According to DFT (r2SCAN), CuI (copper iodide) [P3m1] has a directionally averaged hole effective mass (harmonic mean) of 0.730 mₑ. Measurements on CuI (γ, F-43m) find a hole mass of 1.4 m_e. According to DFT (r2SCAN), the In-Ga-Sn compound InGa2Sn3 [I-4m2] has a formation energy of 0.15 eV/atom. At the DFT (PBE) level, PtPd3Se4S4 [P-1] (remark: doubtful: it relaxed to a cell whose proportions differ from the given one's by over 8%) shows a formation energy of -0.26 eV/atom. According to WC, the Pd (111) surface [Fm-3m] (slab thickness = 9.0 Å) (remark: doubtful: it includes the strain energy of another functional's geometry) has a surface energy per unit area of 1.63 J m-2. In the lab, Pd (fcc, Fm-3m) shows a mean surface energy of 2.1 J/m². At the DFT (PBE) level, a neutral Al vacancy (V(Al)) (site 3 of 3) in TiAl3O6 (titanium aluminum oxide) [R3] (40-atom cell, μ_i = μ_i(pure element)) (remark: doubtful: it includes the strain energy of another functional's geometry) shows a formation enthalpy of 0.49 eV. According to SCAN, the (001) surface plane of Sc3Al2N5 (scandium aluminum nitride) [Immm] (slab thickness = 22.8 Å) (remark: doubtful: it includes the strain energy of another functional's geometry) has a surface energy per unit area of 2.82 J m-2. At the DFT (r2SCAN) level, Mg2CdZn3O6 (magnesium cadmium zinc oxide) [P3m1] shows a Hill-averaged shear modulus G_H of 78.38 GPa, an isotropic Young's modulus in the Voigt–Reuss–Hill (VRH) scheme of 204.5 GPa, a second-order elastic constant C11 of 290.1 GPa and a second-order elastic constant C12 of 120.9 GPa. According to DFT (PBEsol), a neutral P vacancy (V(P)) (site 5 of 6) in In3Ga2AlP6 (indium gallium aluminum phosphide) [P3m1] (36-atom cell, μ_i = μ_i(pure element)) has a formation enthalpy of 2.28 eV. At the PET-MAD-S 1.6 (machine-learned potential) level, the (100) surface plane of Na2LiTe3 (sodium lithium telluride) [Cmcm] (slab thickness = 14.1 Å) shows a surface energy per unit area of 0.34 J m-2. At the DFT (PBEsol) level, Ge3Si3N8 [C2] shows a lattice constant a of 9.399 Å, a b of 6.664 Å and a length of lattice vector c of 6.601 Å. According to DFT (PBE), a neutral Cd vacancy in CdIn2Se4 [P-42m] (28-atom cell) has a mean radial shift ⟨Δr⟩ of the defect's first neighbours (negative if inward) of -0.519 Å and a largest displacement of a host atom of 0.738 Å. According to DFT (PBE), the (001) surface of Ir2SbAsS2 [P21] (17.7 Å film) has an E_vac − E_CBM of 4.49 eV. According to PBE+D3, Ag2CO3 [P21/m] (remark: doubtful: it includes the strain energy of another functional's geometry) has a formation energy of -0.75 eV/atom. When it is measured, the formation enthalpy is -506 kJ/mol (monoclinic, 298 K). According to WC, the Pt2GeSi (100) surface [Pmma] (slab thickness = 7.5 Å) has a WF of 5.01 eV. According to DFT (PBEsol), the Zn3STe2 (11-20) surface [P3m1] (slab thickness = 6.2 Å) has an avg. NN distance r_NN of 2.433 Å, a film thickness t from the outermost nuclear positions of 4.717 Å and a shortest nearest-neighbor distance of 2.255 Å. According to DFT (PBE), the (110) surface of L10 MnGa [P4/mmm] (15.1 Å film) has a total magnetic moment per atom of 1.29 μ_B/atom. At the PBE+D3 level, the 3C-SiC (110) surface (H-terminated 7.7 Å slab) shows a VBM depth below vacuum of 5.12 eV. At the DFT (PBEsol) level, a neutral Si vacancy (site 5 of 8) in SnSi4 [Cm] (30-atom cell) shows a mean radial shift ⟨Δr⟩ of the defect's first neighbours (negative if inward) of -0.326 Å and a largest displacement of a host atom of 0.726 Å. At the rVV10 level, Pb5Sn2GeTe2Se6 [Cm] (remark: doubtful: the cell and its end members may not have kept one structure) shows a ΔH_mix relative to SnGe3TeSe3 (Pm) and SnPb3TeSe3 (Pm) of 30.69 meV/atom. At the hybrid DFT (HSE06) level, Sn-site In (In(Sn)) (site 1 of 3) in Sn3GeO8 [P2] (1 of 6 replaced) shows a calculated largest gap near E_F of 2.269 eV, a calculated gap between the highest occupied and lowest unoccupied levels of 0.353 eV, a net μ_spin per cell of 1 μB and a maximum atom-resolved spin moment of 0.310 μB. According to DFT (PBE), BiCrO3 [R32] has a maximum atom-resolved spin moment of 2.839 μB. Experimentally, BiCrO3 (C2/c) has an ordered moment of 2.55 μB (for Cr, by neutron diffraction). At the SCAN level, a neutral Al vacancy (V(Al)) in AlSb (aluminum antimonide) [P3m1] (+1% biaxial (0001) strain, 36-atom supercell, Al-rich conditions) (remark: doubtful: it includes the strain energy of another functional's geometry) shows a formation enthalpy of 3.12 eV. At the DFT (PBEsol) level, the (11-20) surface plane of CaAlAs (calcium aluminum arsenide) [P3m1] (slab thickness = 5.9 Å) shows a VBM depth below vacuum of 3.91 eV. According to DFT (PBEsol), Te-site As (As(Te)) in a sheet of GaTe (gallium telluride) (1 of 18 replaced) (remark: doubtful) has a WF of 5.13 eV.